Calculated properties

According to DFT-PBE, the (11-20) surface plane of YAuS2 (P3m1, no. 156) (film 4.4 angstroms in thickness) has an electron affinity of 3.3 eV.
At the hybrid DFT (HSE06) level, the (101) surface plane of PdLi2H4 (I4/mmm, no. 139) (film 3.7 angstroms in thickness) shows an electron affinity of 2.7 eV.
According to PBE0@PBE, the (11-20) surface plane of Zn2MgS2Se (P3m1, no. 156) (film 5.9 angstroms in thickness) has an electron affinity of 2.8 eV.
At the DFT-PBEsol level, the (10-11) surface plane of AlGaO3 (R-3, no. 148) (film 4.0 angstroms in thickness) shows an electron affinity of 3.6 eV.
According to HSE06@PBE, a sheet of Hf2ZrS3Se3 (Cm) (1 layer) has an electron affinity of 4.7 eV.
Experiment gives GeSe (Pnma) an electron affinity of 4.27 eV (ionisation energy less the band gap). At the rev-vdW-DF2 level, a sheet of α-GeSe (Pnma) (1 layer) shows an electron affinity of 3.5 eV.
Experiment gives Al2O3 (amorphous) an electron affinity of 3 eV. According to HSE06@PBE, the (100) surface of θ-Al2O3 (C2/m) (11.6 Å film) has an electron affinity of 2.2 eV.
According to HSEsol, the (100) surface plane of ScBaO2I (Cmcm, no. 63) (film 6.0 angstroms in thickness) has an electron affinity of 3.6 eV.
At the DFT-PBEsol level, the (010) surface plane of M'-type yttrium orthotantalate (film 16.3 angstroms in thickness) shows an electron affinity of 3.5 eV.
At the HSEsol level, the (110) surface plane of chalcopyrite cadmium germanium diarsenide (I-42d, no. 122) (film 8.4 angstroms in thickness) shows an electron affinity of 4.2 eV.
At the PBE0@PBE level, a freestanding sheet of In6Se5S (Cm, no. 8) (2 ML) (remark: doubtful) shows an electron affinity of 4.2 eV.
At the HSE03 level, the (11-20) surface of wurtzite CdO (P63mc) (3.6 Å film) shows an electron affinity of 4.5 eV.